Cs2GeVF6 (space group Fm-3m, cubic) / r2SCAN+U / volume: 17 Å3/atom
Ti5NbSn2 (space group I4/mmm, tetragonal) / r2SCAN meta-GGA / volume: 18 Å3/atom
SrPdAg4 (space group F-43m, cubic) / r2SCAN meta-GGA / volume: 20 Å3/atom
Ba2Pd3CuSn4 (space group P-4m2, tetragonal) / r2SCAN meta-GGA / volume: 24 Å3/atom
SrMg2Al2 (space group I4/mmm) / r2SCAN meta-GGA / volume: 26 Å3/atom
C3BiH9 (space group P-1, triclinic) / r2SCAN+rVV10 / volume: 10 Å3/atom [measured: volume = 11.32 Å³/atom (150 K, diffraction)]
AgAu12Zn3 (space group P4/mmm, tetragonal) / r2SCAN meta-GGA / volume: 17 Å3/atom
YSc2ZrSb2 (space group I4mm) / r2SCAN meta-GGA / volume: 24 Å3/atom
YPt2AlSi (space group P4/nmm, tetragonal) / r2SCAN meta-GGA / volume: 18 Å3/atom
Sc4CoRu2In (space group R-3m, rhombohedral) / r2SCAN meta-GGA / volume: 18 Å3/atom
Ag3RuO4 (space group P-1, triclinic) / r2SCAN meta-GGA / volume: 13 Å3/atom [measured: Ag3RuO4 (P4122): volume = 13.28 Å³/atom (293 K, diffraction)]
B2S3 (space group Cc, monoclinic) / r2SCAN meta-GGA / volume: 14 Å3/atom [measured: B2S3 (P21/c): volume = 20.04 Å³/atom (diffraction)]
YNbFe2 (space group P4/mmm, tetragonal) / r2SCAN meta-GGA / volume: 18 Å3/atom
Co4NiPt (space group P6/mmm) / r2SCAN meta-GGA / volume: 12 Å3/atom
Y6SiTe3S2 (space group C2/m, monoclinic) / r2SCAN+rVV10 / volume: 26 Å3/atom
RbInIBr (space group P4/mmm) / r2SCAN+rVV10 / volume: 42 Å3/atom